VNb6In [#200] by HSE06 hybrid DFT → theoretical energy band gap 0.00 eV
alpha-AuO2F6, at 1 GPa by r2SCAN+D3(BJ)-ATM → average volume per atom 12.5 Å³/atom; vs experiment: AuO2F6 (P-1) at ambient pressure: volume = 13.27 Å³/atom (diffraction)
Nb4Mo3Pt [#47], (001) in-plane biaxial strain of +4.5%, no out-of-plane cell relaxation by HSE06 hybrid DFT → N(E) within ~0.2 eV of EF 0.508 states/eV per atom, strain-induced change in total energy 98.17 meV per atom, average in-plane stress (σxx + σyy)/2 (tensile > 0) 19.08 GPa
ZrSnO4 [#65], at 4 GPa by GGA-PBEsol → average volume per atom 12.2 Å³/atom
CsTlCu2Cl4 [#23] by GGA-PBEsol (remark: doubtful) → electron effective mass 1.16 m₀
RbCs4AuP2 [R-3m] by r2SCAN meta-GGA (remark: without LO-TO splitting) → maximum zone-center phonon frequency (no LO-TO splitting) 292 1/cm
AgInSnO4 [I-4] by GGA-PBEsol → minimum optical phonon frequency ω_min at the Γ point (imaginary modes negative) 33.88 1/cm
Zn3Se2Te [#44], (001) plane strained biaxially by +3% by r2SCAN meta-GGA → average volume per atom 25.2 Å³/atom
NbAuLi [#67], at 12 GPa by HSE06 hybrid DFT (remark: without LO-TO splitting) → maximum zone-center phonon frequency (no LO-TO splitting) 502 1/cm
NbPt2 [Immm], -1.6% biaxial strain in the (001) plane by r2SCAN meta-GGA → minimum optical phonon frequency ω_min at the Γ point (imaginary modes negative) 111.8 1/cm
Sb4S3SeTe2 [R3m], +1.8% shear strain between [11-20] and [1-100] by r2SCAN+D3(BJ)-ATM → strain-induced change in total energy 0.679 meV per atom, τ_shear 0.435 GPa
NbAgCo3Ni [#160], (0001) in-plane biaxial strain of +1.5%, no out-of-plane cell relaxation by vdW-DF-cx → N(E) within ~0.2 eV of EF 1.115 states/eV per atom, spin polarisation near the Fermi level -48.21 %, largest local spin magnetic moment μ_spin 1.063 μB
NaLiTlSb [#160] by AM05 (remark: doubtful: it relaxed to a cell whose proportions differ from the given one's by over 8%) → N(E) within ~0.2 eV of EF 0.197 states/eV per atom, mean Fermi speed 4.379 10⁵ m/s, modulus of rigidity (Hill average) 6.38 GPa, polycrystalline Young's modulus (Hill) 16.81 GPa, C11 39.88 GPa, C12 14.47 GPa
NbAsS [#71] by PBEsol+SOC → N(E) within ~0.2 eV of EF 0.812 states/eV per atom
Ti2Ru5Ir [#38] by PET-MAD-S 1.6 (machine-learned potential) → B0 215 GPa
LuScN2 [P3m1] by r2SCAN+SOC → theoretical energy band gap 0.17 eV
Sc2MnNbO7 [#8] by TPSS (remark: doubtful: it includes the strain energy of another functional's geometry) → formation energy from the elements -2.77 eV atom⁻¹
LiRuCl6 [#2] by r2SCAN meta-GGA (remark: doubtful) → hole effective mass mh* harmonically averaged over directions 1.538 m₀
BaTiF6 [#225] by HSEsol → ν (Hill average) 0.344
SnPbS4 [#97] by HSE06 hybrid DFT (remark: doubtful: it includes the strain energy of another functional's geometry) → energy relative to the composition-weighted average of PbS2 and SnS2 in their I4/mcm forms 2.416 meV per atom
K2CaIBr3 [Cm] by optB86b-vdW (remark: doubtful: it includes the strain energy of another functional's geometry) → formation energy from the elements -2.10 eV atom⁻¹
Cs2KMoBrF5 [#107] by HSEsol → B0 20 GPa
ScAgCuSn [#216] by r2SCAN meta-GGA → ρ 7.790 g cm⁻³, mean nearest-neighbour distance 2.852 angstrom, lattice parameter a 6.586 angstrom, ⟨dNN⟩ (Sn site, 8-fold coordination) 2.852 angstrom
BaTiO3 [#38] by HSE06+BSE → binding energy Eb of the lowest-energy direct exciton 0.411 eV, optical gap (lowest bright exciton) 3.774 eV, 589 nm refractive index with excitonic contributions included 2.413; vs experiment: refractive index = 2.395 (orthorhombic, at 589 nm, least principal value)